ZrPtSe$_{4}$ (space group P2/c), -1% biaxial strain in the (100) plane
functional: PET-MAD-S 1.6+D3(BJ) (machine-learned potential)
mean atomic volume: 23 Å³ per atom

ordered Ta$_{0.25}$Nb$_{0.75}$S$_{2}$ (space group C2/m), at 5 GPa
functional: SevenNet-l3i5 (machine-learned potential)
mean atomic volume: 19 Å³ per atom

HfNi$_{6}$Ge$_{3}$Si$_{3}$ (space group P-6m2), -0.75% biaxial strain in the (0001) plane
functional: PET-MAD-S 1.6 (machine-learned potential)
mean atomic volume: 12 Å³ per atom

ordered In$_{1.5}$Al$_{0.5}$O$_{3}$ (space group R3), -0.75% uniaxial strain along [1-100]
functional: SevenNet-0 (machine-learned potential)
mean atomic volume: 12 Å³ per atom

CsAu$_{3}$Se$_{2}$ (space group P-3m1), -2.25% biaxial strain in the (10-10) plane
functional: MACE-MPA-0+D3(BJ) (machine-learned potential)
mean atomic volume: 29 Å³ per atom
experimental value: unstrained CsAu3Se2 (P-3m1): volume = 29.64 Å³/atom (diffraction)

ordered Sr$_{0.5}$Ca$_{0.5}$O (space group P4/mmm)
functional: r2SCAN meta-GGA
mean atomic volume: 16 Å³ per atom

β-Mg3As2 (space group P-3m1), +2% biaxial strain in the (10-10) plane
functional: PET-MAD-S 1.6+D3(BJ) (machine-learned potential)
mean atomic volume: 21 Å³ per atom
experimental value: unstrained Mg3As2 (Pn-3m): volume = 22.70 Å³/atom (diffraction)

CoAuAs$_{4}$ (space group C2/m)
functional: rev-vdW-DF2
mean atomic volume: 18 Å³ per atom

K2CaC2O6 (space group R-3m), +4.5% uniaxial strain along [1-100]
functional: MACE-MPA-0+D3(BJ) (machine-learned potential)
mean atomic volume: 14 Å³ per atom
experimental value: unstrained K2CaC2O6 (R-3m): volume = 13.80 Å³/atom (diffraction)

Li$_{2}$PtPdZn$_{4}$ (space group R-3m), -3% uniaxial strain along [11-20]
functional: MACE-MPA-0 (machine-learned potential)
mean atomic volume: 14 Å³ per atom

Ti$_{3}$WSi$_{8}$ (space group Amm2)
functional: PET-OMAD-S (machine-learned potential)
mean atomic volume: 14 Å³ per atom

ScInGa$_{2}$O$_{6}$ (space group R3), +0.75% biaxial strain in the (0001) plane
functional: PET-MAD-S 1.6 (machine-learned potential)
mean atomic volume: 11 Å³ per atom